Simulation summary

## Ba<sub>2</sub>PdO<sub>4</sub> (Cmmm, No. 65)
HSE06 hybrid DFT results
calculated energy band gap: 1.68 eV

## Na<sub>2</sub>AsPS<sub>4</sub> (P1, No. 1), ε = +2% along [001], all other strain components zero
GGA-PBEsol results
calculated energy band gap: 1.46 eV

## LaInAl<sub>2</sub>N<sub>4</sub> (I-4, No. 82), fixed YInAl<sub>2</sub>N<sub>4</sub> cell
HSE06 hybrid DFT results
calculated energy band gap: 2.37 eV

## PbCaS2 (R-3m)
GW (G₀W₀@PBEsol) results
calculated energy band gap: 2.51 eV

## Mg2CdZnO4 (P4mm), -3% biaxial strain in the (001) plane
HLE17 results
calculated energy band gap: 1.32 eV

## Pt4InGa3Ge4 (P-43m)
GGA-PBEsol results
calculated energy band gap: 0.00 eV

## cubic diamond (carbon), +1.2% (110) biaxial strain
HSE06 hybrid DFT results
calculated energy band gap: 5.22 eV
experimental value: unstrained C (diamond, Fd-3m): band gap = 5.48 eV (0 K)

## Al<sub>2</sub>TeSe<sub>4</sub> (I4/m, No. 87), +2% biaxial strain in (001), no Poisson relaxation
DD-r2SCANH results
calculated energy band gap: 2.40 eV

## MgZr2C (R-3m), on the lattice of MgTi2C
HSEsol results
calculated energy band gap: 0.00 eV

## Tl3In2Cl2Br3 (Cm), +1.2% biaxial strain in the (001) plane
GGA-PBEsol results
calculated energy band gap: 1.38 eV

## GaBP<sub>2</sub> (P-4m2, No. 115), -1.6% [100] uniaxial strain
HSE06 hybrid DFT results
calculated energy band gap: 0.98 eV

## r-boron nitride, external pressure of 3 GPa
DD-r2SCANH results
calculated energy band gap: 6.13 eV
experimental value: BN (3-layer polytype, R3m) at ambient pressure: optical gap = 5.95 eV (8 K, micro-photoluminescence)

## Si7C (Amm2), -3% biaxial strain in the (010) plane
MN12-SX results
calculated energy band gap: 0.00 eV

## GaAlS<sub>2</sub>Se (Cm, No. 8), -1.2% [010] uniaxial strain
mTASK results
calculated energy band gap: 3.40 eV

## Be<sub>4</sub>Si<sub>3</sub>CN<sub>8</sub> (C2, No. 5), -1.2% [001] uniaxial strain
HSE06 hybrid DFT results
calculated energy band gap: 4.93 eV

## RbCd<sub>2</sub>BO<sub>3</sub>Br<sub>2</sub> (R32, No. 155)
HSE06 hybrid DFT results
calculated energy band gap: 4.05 eV

## MgGa<sub>2</sub> (Fd-3m, No. 227)
MN12-SX results
calculated energy band gap: 0.00 eV

## LaO<sub>2</sub> (C2/m, No. 12)
CAM-B3LYP results
calculated energy band gap: 8.57 eV

## Fr<sub>6</sub>H<sub>2</sub>BrCl<sub>3</sub> (Cm, No. 8), +3% (100) biaxial strain
HISS results
calculated energy band gap: 3.95 eV

## ordered KLiSe<sub>0.5</sub>Te<sub>0.5</sub> (P4mm, No. 99)
HSE06 hybrid DFT results
calculated energy band gap: 3.24 eV

## K<sub>4</sub>BeP<sub>2</sub> (R-3m, No. 166)
HSE06 hybrid DFT results
calculated energy band gap: 1.96 eV

## Be3Zn3S5Se (P3m1)
HSE06 hybrid DFT results
calculated energy band gap: 3.05 eV

## alpha-quartz silicon dioxide
HSE06 hybrid DFT results
calculated energy band gap: 7.81 eV
experimental value: band gap = 9.0 eV (quartz, approximate)

## Ca<sub>3</sub>CdO<sub>4</sub> (Cmmm, No. 65)
GGA-PBEsol results
calculated energy band gap: 2.68 eV